When AgNiFeSnO5 (Pmn21, orthorhombic) is calculated with r2SCAN+U, the bulk modulus is 161 GPa. We ran r2SCAN+rVV10 on Al2MoSe4 (P-1, triclinic) (no spin) and found that its density is 4.78 g/cm³ and its cohesive energy is 4.29 eV/atom. We ran DFT (r2SCAN) on LiBr (F-43m) and found that its calculated band gap is 5.65 eV. In the lab, LiBr (NaCl structure, Fm-3m) shows a band gap of 7.95 eV. We ran the RPA on the volume (on r2SCAN's orbitals) on AlO(OH) (Pmn21) and found that its volume by the RPA is 7.20 Å³ per atom. Experimentally, it has a volume of 7.05 Å³/atom (diffraction). We ran r2SCAN+rVV10 on Ti2CO2 (Pnnm, orthorhombic) and found that its density is 4.34 g/cm³, its energy above competing phases is 208 meV/atom, its cohesive energy is 6.89 eV/atom and its states at Fermi level is 0.03 per eV per atom. We ran hybrid DFT (HSE06) on LaCo2AlO5 (P21, monoclinic) and found that its formation energy is -2.50 eV/atom. We ran DFT (PBEsol) on the (10-12) surface of CoMoN2 (P63/mmc) (no spin) and found that its surface energy is 2.22 J/m2. We ran DFT (r2SCAN) on La3Au5Si2 (P21/m, monoclinic) and found that its density is 10.43 g/cm³, its energy above competing phases is 47 meV/atom, its cohesive energy is 4.65 eV/atom and its states at Fermi level is 0.58 per eV per atom. We ran DFT (r2SCAN) on Nb3N4 (C2/m, monoclinic) (no spin) and found that its formation energy is -1.16 eV/atom. When Co2RuIr (I-4m2) is calculated with DFT (r2SCAN), the bulk modulus is 221 GPa. When KFePdF6 (I4/mmm, tetragonal) is calculated with r2SCAN+U, the density is 3.84 g/cm³ and the energy above competing phases is 22 meV/atom. We ran DFT (r2SCAN) on Zn4O2NF (I-4, tetragonal) and found that its shear modulus is 35 GPa and its Young's modulus is 97 GPa. When Heusler Co2TiSn (Fm-3m) is calculated with DFT (PBEsol), the density is 8.72 g/cm³, the energy above competing phases is -15 meV/atom and the states at Fermi level is 0.29 per eV per atom. Experimentally, it has a density of 8.49 g/cm³ (AlCu2Mn type, X-ray density). We ran r2SCAN+U on SrCuO2 (P6/mmm, hexagonal) and found that its gain of the lowest order found, collinear or not, over the try's own is 6.4 meV per magnetic atom, its gain of a non-collinear order with the crystal held is 7.8 meV per magnetic atom, its angle between the nearest spins that lie on no one line is 120 °, its gain of a non-collinear order over the lowest collinear one is 6.4 meV per magnetic atom, its gain of a non-coplanar order over the lowest flat or collinear one is 0.0 meV per magnetic atom and its lead of the lowest order, collinear or not, over parallel spins is 106 meV per magnetic atom. We ran DFT (r2SCAN) on a (110) slab of full-Heusler Co2MnGe and found that its surface energy is 2.06 J/m2. We ran DFT (r2SCAN) on CrGa4Ge (C2, monoclinic) and found that its largest atomic moment is 1.46 μB, its magnetisation is 0.00 T, its size of the spin polarisation at Fermi level is 0.00 % and its lead of parallel spins over the best other order is -21 meV per magnetic atom. We ran r2SCAN+rVV10 on C4N5S3 (P-1, triclinic) and found that its density is 2.19 g/cm³, its energy above competing phases is 356 meV/atom and its cohesive energy is 4.99 eV/atom. We ran r2SCAN+U on BiFe10O16 (C2/m, monoclinic) and found that its formation energy is -1.54 eV/atom. When Sr2AlS3 (P-31m, trigonal) is calculated with DFT (r2SCAN), the density is 3.13 g/cm³, the energy above competing phases is 115 meV/atom and the cohesive energy is 4.59 eV/atom. We ran DFT (r2SCAN) on lithium hexafluoroarsenate (LiAsF6) (R-3, rhombohedral) and found that its formation energy is -2.59 eV/atom. When ordered Zr0.5Ti0.5O2 (Cmcm, orthorhombic) is calculated with hybrid DFT (HSE06), the calculated least direct gap is 5.04 eV. Experiment gives Zr0.5Ti0.5O2 (alloy, Pbcn) a band gap of 3.65 eV (diffuse reflectance at room temperature). We ran G0W0@r2SCAN on boron trifluoride (BF3) (P41212, tetragonal) and found that its calculated least direct gap by G0W0 with spin-orbit coupling is 14.50 eV and its calculated excess of the least direct gap over the band gap by G0W0 with spin-orbit coupling is 0.03 eV. We ran DFT (r2SCAN) on Ca2FeGeO6 (P21/c) and found that its volume is 10.6 Å³/atom. When BaCa2MnPHF4 (P4/nmm, tetragonal) is calculated with DFT (r2SCAN), the volume is 16.2 Å³/atom.